orthorhombic Ti<sub>2</sub>TaSi<sub>6</sub> [C222] by r2SCAN → cell volume per atom 14.1 A^3/atom
orthorhombic Sc<sub>3</sub>BO<sub>6</sub> [Pnma] by r2SCAN+rVV10 → cell volume per atom 10.8 A^3/atom
hexagonal Tb<sub>3</sub>WO<sub>6</sub>(BO<sub>3</sub>) [P6<sub>3</sub>] by r2SCAN → cell volume per atom 11.9 A^3/atom
rock salt VN [Fm-3m], treated as non-magnetic by r2SCAN → cell volume per atom 8.6 A^3/atom; vs expt.: VN (Fm-3m): volume 8.79 Å³/atom (diffraction)
cubic YHf<sub>3</sub> [Pm-3m] by r2SCAN → cell volume per atom 24.3 A^3/atom
orthorhombic Nd<sub>2</sub>Al<sub>3</sub>Ge [Pmm2] by r2SCAN+rVV10 → cell volume per atom 22.9 A^3/atom
cubic Zr<sub>3</sub>TaC<sub>4</sub> [Pm-3m] by r2SCAN → cell volume per atom 12.5 A^3/atom
orthorhombic Cu<sub>2</sub>CdGeTe<sub>2</sub>Se<sub>2</sub> [Fmm2] by r2SCAN → cell volume per atom 25.8 A^3/atom
β-OsP4 [P-1] by HSE06 → cell volume per atom 15.4 A^3/atom
Heusler Ru2TiSn [Fm-3m] by r2SCAN → cell volume per atom 15.3 A^3/atom
tetragonal EuNi<sub>2</sub>Sb<sub>2</sub> [I4/mmm] by r2SCAN+rVV10 → cell volume per atom 20.2 A^3/atom
tetragonal CaMnC [P4<sub>2</sub>/nnm] by r2SCAN → cell volume per atom 17.5 A^3/atom
tetragonal Be<sub>7</sub>HgSn<sub>8</sub>Sb<sub>16</sub> [I-4] by HSEsol → cell volume per atom 27.9 A^3/atom
triclinic Ba<sub>16</sub>BeMn<sub>7</sub>I<sub>48</sub> [P-1] by r2SCAN+U+rVV10 → cell volume per atom 39.7 A^3/atom
cubic Mg<sub>2</sub>Pb [Fm-3m] by r2SCAN → cell volume per atom 26.6 A^3/atom; vs expt.: volume 26.38 Å³/atom (293 K, diffraction)
Tm4N3S [R-3m] by HSE06 → cell volume per atom 15.1 A^3/atom